Calculated properties

r²SCAN run on Fe3Al2Si in P-3m1, -1% biaxial strain in the (0001) plane finished: atomic volume = 11 A^3/atom
WC run on Ca4Bi2O in I4/mmm finished: atomic volume = 26 A^3/atom
MACE-MPA-0 (machine-learned potential) run on CuCN2 in R-3m, -1.5% uniaxial strain along [0001] finished: atomic volume = 10 A^3/atom [measured: unstrained CuCN2 (Cmcm): volume 10.86 Å³/atom (diffraction)]
MS0 run on Ce₂O₂Cl₅ in Cmmm, #65, -0.75% biaxial strain in the (010) plane finished: atomic volume = 27 A^3/atom
SevenNet-l3i5 (machine-learned potential) run on CrRuP in Pnma finished: atomic volume = 13 A^3/atom
PBEsol run on ordered Ba₀.₅Sr₀.₅O₂ in C2/m, #12, at 12 GPa finished: atomic volume = 13 A^3/atom
HSE06 run on Hf5Al4 in P63/mcm finished: atomic volume = 19 A^3/atom
PBEsol run on GaCe in Cmcm, #63, -1% biaxial strain in the (001) plane finished: atomic volume = 24 A^3/atom
HSE06+D3 run on C7H4BrNSe in P21 finished: atomic volume = 14 A^3/atom
r2SCAN+rVV10 run on Ni3AgIn4 in Im-3m finished: atomic volume = 16 A^3/atom
r²SCAN run on Sn₇Fe₇F₃₄ in C2/m, #12 (remark: not the ground state) finished: atomic volume = 14 A^3/atom
PBEsol run on rhombohedral BiAlO3 in R3c finished: atomic volume = 11 A^3/atom
SevenNet-l3i5 (machine-learned potential) run on In₃BP₂Sb₂ in Pm, #6 finished: atomic volume = 24 A^3/atom
HSE06 run on UAs in Fm-3m (remark: doubtful) finished: atomic volume = 27 A^3/atom [measured: volume 23.96 Å³/atom (diffraction)]
PBEsol run on BiBaPO₆ in P312, #149 finished: atomic volume = 15 A^3/atom
r²SCAN run on Ba2InSbP in P21/m, at 0.5 GPa finished: atomic volume = 36 A^3/atom
PET-MAD-S 1.6 (machine-learned potential) run on corundum-type indium sulfide finished: atomic volume = 22 A^3/atom [measured: volume 21.83 Å³/atom (diffraction)]
r²SCAN run on Mo₃Ta in Immm, #71, +1% uniaxial strain along [001] finished: atomic volume = 16 A^3/atom
SevenNet-l3i5+D3(BJ) (machine-learned potential) run on NbLaPb₂O₆ in C2/m, #12 finished: atomic volume = 16 A^3/atom
rev-vdW-DF2 run on phosphorus trifluoride in Ama2, #40, +1.5% biaxial strain in the (100) plane finished: atomic volume = 17 A^3/atom
GFN1-xTB (tight binding) run on B8 aluminum phosphide, -0.75% biaxial strain in the (11-20) plane finished: atomic volume = 17 A^3/atom
PET-OMAD-S (machine-learned potential) run on Sr₁₀N₄SeS₃ in P1, #1, -2% biaxial strain in the (010) plane finished: atomic volume = 24 A^3/atom
PBEsol run on ordered Cs₀.₅Rb₀.₅F₂ in Cmmm, #65 finished: atomic volume = 19 A^3/atom
vdW-DF-C09 run on AuSrAs in P6₃/mmc, #194 finished: atomic volume = 24 A^3/atom
Stillinger-Weber (force field) run on ZnHg₄Se₄Te in Imm2, #44 finished: atomic volume = 28 A^3/atom
PET-OMat-S (machine-learned potential) run on Pb₇Ir₂Ca in I4/mmm, #139 finished: atomic volume = 27 A^3/atom
PBEsol run on Ba3Ta2CrO9 in P-3m1, -1% uniaxial strain along [0001] finished: atomic volume = 13 A^3/atom
SCAN run on IrRu in P3̄m1, #164, -3% biaxial strain in the (0001) plane finished: atomic volume = 13 A^3/atom
PBEsol run on Al₃Ga₃N₅P in Pmm2, #25, -0.5% uniaxial strain along [010] finished: atomic volume = 12 A^3/atom
PET-MAD-S 1.6 (machine-learned potential) run on Zn₃BeTeS₃ in Imm2, #44, Cm order with 42% unlike pairs finished: atomic volume = 20 A^3/atom
MACE-MPA-0 (machine-learned potential) run on Al₈Rh₂Eu₂SiGe₃ in I4mm, #107, at 16 GPa finished: atomic volume = 16 A^3/atom
PET-OMat-S (machine-learned potential) run on AlRhIrMg in F4̄3m, #216, +3% biaxial strain in the (001) plane finished: atomic volume = 15 A^3/atom